MnGaSe2Br (P2/m); LDA (VWN) (remark: not the ground state); net spin moment: 0.93 Bohr magnetons per atom
TaMo2C3 (P-6m2, hexagonal), +1.6% uniaxial strain along [0001]; PBE+SOC; electronic density of states near the Fermi level (within about 0.4 eV): 0.401 states/eV per atom
tetragonal cesium superoxide, +2% biaxial strain in the (001) plane, other dimensions held; SCAN; electronic density of states near the Fermi level (within about 0.2 eV): 2.326 states/eV per atom; average band velocity magnitude at EF: 0.906 10⁵ m/s; energy difference ΔE with respect to the unstrained lattice: 2.637 meV per atom; average in-plane stress (tensile positive): 1.116 GPa
Mg6LuHf (P-6m2, hexagonal); PET-OMAD-S (machine-learned potential); volume: 22.3 Å³/atom
CuPt-ordered InGaP2 (R3m); DFT-PBEsol (remark: without LO-TO splitting); maximum zone-center phonon frequency (no LO-TO splitting): 352 cm-1 [lab value: InGaP2 (alloy, F-43m): highest zone-centre phonon = 372 cm⁻¹ (infrared transmission)]
Ba2ZrTiO6 (P4/mmm, tetragonal), at 16 GPa; HSE03; calculated minimum direct band gap: 3.818 eV
YBa2Cu3O7 (Pmmm); DFT-PBEsol; formation energy: -1.94 eV/atom [lab value: formation enthalpy = -2.12 eV/atom (solution calorimetry)]
Pd2BiSb (P-6m2); DFT-PBE; electronic density of states near the Fermi level (within about 0.2 eV): 0.493 states/eV per atom; average band velocity magnitude at EF: 7.800 10⁵ m/s